Cs2HgCl4 (P21/c): calculated and measured properties

Volume
- calculated, r²SCAN: 36.38 Å³/atom
- calculated, r2SCAN+rVV10: 34.39 Å³/atom
- measured: 34.84 Å³/atom (diffraction)